Computed values

PBE gives AlBNP (P3m1) a volume of 12 Å³ per atom.

PBE predicts that ZrVSi₂ (Pmmm) (at the lattice parameters of NbVSi₂) has a theoretical band gap of 0.0 eV.

r²SCAN gives L12 PdCu3 (Pm-3m) (-1% biaxial strain in the (111) plane) a volume of 12 Å³ per atom. Measurements on unstrained PdCu3 (Pm-3m) find a volume of 12.56 Å³/atom (diffraction).

MACE-MPA-0 (machine-learned potential) gives ScInN2 (P3m1) (+1.2% biaxial strain in the (0001) plane) a volume of 15 Å³ per atom.

HSE06@PBE gives orthorhombic MgSiO₃ perovskite a theoretical band gap of 7.8 eV. In experiments on MgSiO3 (enstatite, Pbca), the band gap is 8.8 eV (300 K, normal-incidence specular reflectance).

PBE+D3(BJ) predicts that VSn3S8 (P2/m) (+1.5% uniaxial strain along [100], other dimensions held) has a mean distance to the nearest neighbour of 2.495 Å, a shortest distance from S to its first shell of neighbours of 2.376 Å and a longest distance from S to its first shell of neighbours of 2.619 Å.

MACE-MPA-0 (machine-learned potential) predicts that perovskite KNiF₃ (-0.75% (001) biaxial strain) (remark: not the ground state) has a lowest optical phonon at the zone centre (negative if imaginary) of 133.6 cm⁻¹.

PBE predicts that antifluorite Li₂O (under an applied pressure of 4.5 GPa) has a volume of 8 Å³ per atom. In the lab, Li2O (Fm-3m) at ambient pressure shows a volume of 8.22 Å³/atom (diffraction).

r²SCAN gives brannerite-type ZnV₂O₆ (under an applied pressure of 8 GPa) a theoretical smallest direct gap of 2.382 eV. Experiment gives ZnV2O6 (C2/m) at ambient pressure a smallest direct gap of 2.6 eV (powder, diffuse reflectance).

optB88-vdW gives Fe₂PtPd (Cmcm) a density of states within about 0.4 eV of the Fermi level of 0.770 states/eV per atom, a spin polarisation near the Fermi level of -54.86 % and a largest spin moment on one atom of 2.931 μB.

r²SCAN gives Li₃Cr₃TiO₈ (C2/m) a theoretical gap between filled and empty bands at the mesh's k-points, which can be wider than the band gap (0 if under 0.1 eV) of 2.03 eV.

PBEsol gives marcasite-type CoSb₂ (-3% biaxial strain in (010), no Poisson relaxation) a theoretical band gap of 0.0 eV. Measurements on unstrained CoSb2 (P21/c) find a band gap of 0.17 eV (thermal gap).

rev-vdW-DF2 predicts that body-centered cubic Sr has a volume of 55 Å³ per atom. Measurements on Sr (Fm-3m) find a volume of 56.32 Å³/atom (diffraction).

r²SCAN gives MgScGaO4 (R3m) an electron effective mass of 0.44 electron masses.

SevenNet-l3i5 (machine-learned potential) gives HfTiCr₂N₄ (P2/m) a shear modulus (Hill average) of 52.02 GPa, a Young's modulus (Hill average) of 142.0 GPa, a Poisson's ratio (Hill average) of 0.365, a longitudinal speed of sound in a polycrystal of 5.386 km/s, a transverse speed of sound in a polycrystal of 2.486 km/s and an elastic Debye temperature of 393.3 K.

PBEsol gives a two-dimensional structure of BiSbTe₃ (under an in-plane biaxial strain of -1%) an electron affinity of 4.2 eV.

PBEsol predicts that LiSbS₂ (C2/c) has a volume of 20 Å³ per atom.

GLLB-SC gives a two-dimensional structure of SnPtS₄ (uniaxially strained by +3% along a shortest lattice vector) an electron effective mass of 0.58 electron masses.

LDA predicts that SnZnSSe (P4/mmm) (at the lattice parameters of PbZnSSe) has a density of states within about 0.2 eV of the Fermi level of 0.236 states/eV per atom and a mean Fermi velocity of 8.140 10⁵ m/s.

PBE gives ScGaAl₂N₄ (P2/m) a theoretical band gap of 1.6 eV.

PBE predicts that Ta₂Co₃Sb₄ (P6₃/mmc) has a magnetic moment of 0.5 μB per atom.

PBEsol predicts that CaSrTi₂O₆ (P4/mmm) has a formation energy of -3.2 eV per atom.

SevenNet-l3i5 (machine-learned potential) predicts that ZrCoP (P6̄2m) has an elastic constant C44 of 54.91 GPa, a Poisson's ratio (Hill average) of 0.395, a longitudinal speed of sound in a polycrystal of 5.725 km/s, a transverse speed of sound in a polycrystal of 2.389 km/s and an elastic Debye temperature of 331.6 K.

PBEsol predicts that Sc₂MnSiN₄ (P6̄m2) has a density of 4.178 g/cm³, a mean distance to the nearest neighbour of 1.968 Å, a lattice constant a of 3.519 Å, a lattice constant c of 8.484 Å and a mean distance from the Mn site to its 3 nearest neighbours of 2.032 Å.

PBE0@PBE gives beta-quartz SiO₂ (+0.5% (0001) biaxial strain) a theoretical smallest direct gap of 8.418 eV. In the lab, unstrained SiO2 (P42/mnm) shows an optical gap of 8.75 eV (single crystal, 290 K, optical absorption threshold).

PBE+D3(BJ) gives Bi₃SbSeTe₅ (Pm) (uniaxially strained by -0.8% along [100]) a longest distance from Te to its first shell of neighbours of 3.293 Å and a mean transverse strain of 0.270 %.

PET-MAD-S 1.6 (machine-learned potential) gives Zr₈CN₇ (C2/m) a formation energy of -1.9 eV per atom.

PBE gives MnCoB₂ (Pmn2₁) (uniaxially strained by +2.4% along [001], zero transverse strain) a mean distance to the nearest neighbour of 1.978 Å, a shortest distance from B to its first shell of neighbours of 1.824 Å and a longest distance from B to its first shell of neighbours of 1.824 Å.

PET-OMat-S (machine-learned potential) predicts that Sn₃Sb (Pmmm) (remark: doubtful) has a shear modulus (Hill average) of 16.25 GPa, a Young's modulus (Hill average) of 43.00 GPa, a Poisson's ratio (Hill average) of 0.323, a longitudinal speed of sound in a polycrystal of 3.040 km/s, a transverse speed of sound in a polycrystal of 1.554 km/s and an elastic Debye temperature of 167.8 K.

PBE gives Cs₂RbGaF₆ (Fm3̄m) a density of 4.348 g/cm³, a mean distance to the nearest neighbour of 2.305 Å, a lattice constant a of 9.350 Å and a mean distance from the Rb site to its 6 nearest neighbours of 2.722 Å. Experiment gives it a = 9.129 Å (cubic Fm-3m).

PBEsol gives Cu₂InGaO₄ (P3̄m1) (uniaxially strained by +1.5% along [0001]) (remark: without LO-TO splitting) a highest zone-center phonon of 700 cm⁻¹.

PBEsol0 predicts that Sr₂SnTiO₆ (P4/mmm) has a theoretical smallest direct gap of 4.489 eV.